Computed values

At the rVV10 level, PdCrO2 delafossite shows a cell volume per atom of 11.6 Å³ per atom. According to HSE06+D3, orthorhombic SiSe2 (space group Ibam) has a calculated direct band gap of 2.86 eV. At the HSEsol level, A15 Nb3Ge shows a formation energy from the elements of -0.41 eV/atom. At the PBE0 level, Nd2Te3 (space group Pnma) shows an a of 12.298 angstrom, a b-axis lattice constant of 4.419 angstrom and a c lattice constant of 12.032 angstrom. Measurements on it find a = 12.186, b = 4.387, c = 11.869 Å (153 K, diffraction, on the paper's own axes). At the DFT-PBEsol level, Ca10Ge16B6O51 (space group Pba2) shows a formation energy from the elements of -2.31 eV/atom. According to PBE0, LuCd4O(BO3)3 (space group Cm) has a calculated direct band gap of 4.58 eV. According to rVV10, L12 Fe3Pt (space group Pm-3m) has a formation energy from the elements of -0.02 eV/atom. At the r2SCANh level, Zn2Te3O8 (space group C2/c) shows a calculated direct band gap of 4.71 eV. According to revPBE, RbPb2Cl5 (space group P21/c) has a cell volume per atom of 38.5 Å³ per atom. At the DFT-r2SCAN level, InAlP2 (space group I-42d) shows a cohesive energy per atom of 3.75 eV/atom. At the DFT-PBE level, Er-211 (BaEr2CuO5) (remark: 4f moments left out) shows a spin moment of copper of 0.54 Bohr magnetons. At the BLYP level, Cs2SnP2Se6 (space group P21/c) shows an a of 10.873 angstrom, a b-axis lattice constant of 13.968 angstrom, a c lattice constant of 11.948 angstrom and a lattice parameter β of 94.30 deg.